Within rev-vdW-DF2, AlB₂N₃ (P6₃/mcm, No. 193) is found to have a mean atomic volume of 11 Å³ per atom.
Within PET-OMAD-S (machine-learned potential), wurtzite Si₀.₅Ge₀.₅ is found to have a mean atomic volume of 21 Å³ per atom.
Within rev-vdW-DF2, tetragonal BiFeO₃ (+1.5% biaxial strain in the (001) plane) is found to have a mean atomic volume of 13 Å³ per atom. When unstrained BiFeO3 (R3c) is measured, the volume is 12.48 Å³/atom (diffraction).
ordered W₀.₇₅Mo₀.₂₅Te₂ (P6̄m2, No. 187) was studied in rev-vdW-DF2, where its mean atomic volume equals 25 Å³ per atom.
Within DFT (PBEsol), ScFeO₃ (R3c, No. 161) is found to have a mean atomic volume of 10 Å³ per atom.
PbHgSeTe (R3m, No. 160) was studied in DFT (PBEsol), where its mean atomic volume equals 28 Å³ per atom.
ordered W₀.₇₅Mo₀.₂₅Se₂ (Pmm2, No. 25) (-0.8% uniaxial strain along [100]) was studied in GFN1-xTB (tight binding), where its mean atomic volume equals 19 Å³ per atom.
HgCdS2 (P63mc) was studied in SevenNet-l3i5+D3(BJ) (machine-learned potential), where its mean atomic volume equals 26 Å³ per atom.